First-principles data

Compound; Symmetry; lab value; Theory; Remark; Magnetization M [μB per atom]
tetragonal As2 F2 Fe1 Mn1 Sr2; P42/nmc; -; r2SCAN; the magnetic order is undecided; 0.12
hexagonal Al1 F6 K2 Li1; P63mc; -; r2SCAN0; -; 0.00
rhombohedral F6 Fe1 In1; R-3; -; r2SCAN+U; -; 0.00
monoclinic titanium(IV) oxide; C2; -; HSE06; -; 0.00
ThZrO4; P21/c; -; r2SCAN; -; 0.00
monoclinic Ba1 Cu1 Sc1 Se3; C2/m; -; HSEsol; -; 0.00
BaI9; Cm; -; PBE; -; 0.00
rhombohedral nickelic oxide; R-3c; -; r2SCAN; -; 0.40
trigonal Au7 In2 Y3; P-3m1; -; r2SCAN; -; 0.00
monoclinic K1 Lu1 O8 S2; C2; -; r2SCAN; -; 0.00
NaAuTe; Cmcm; -; rev-vdW-DF2; -; 0.00
monoclinic P1 Rb1 S5 Ti1; C2/m; -; r2SCAN+rVV10; -; 0.00
trigonal Al1 B2 C2 Li3; P3m1; -; r2SCAN; -; 0.00
cubic Gd1 Mg1 Zn2; Fm-3m; -; r2SCAN; -; 0.00
Heusler Ni2MnSb; Fm-3m; saturation moment per atom 0.8175 μB (low-temperature magnetization); r2SCAN; -; 1.08
tetragonal Cl5 Co1 Rb3; I4/mcm; -; r2SCAN+U; the magnetic order is undecided; 0.33
trigonal thallium(I) orthosilicate; P-3; -; r2SCAN; -; 0.00
orthorhombic magnesium metaborate; Ama2; -; r2SCAN; -; 0.00
CoIn2VO6; Pc; -; r2SCAN+U; -; 0.40
hexagonal Cu1 Na1 S1; P63/mmc; -; HSE06; -; 0.00
monoclinic Cl4 Lu1 Na1; P2/c; -; PBE; -; 0.00
AgAu2Zn; Pmmn; -; r2SCAN; -; 0.00
Zr5AuSb3; P63/mcm; -; r2SCAN; -; 0.00
Zr6Os7Si5; P-62m; -; PBE; -; 0.00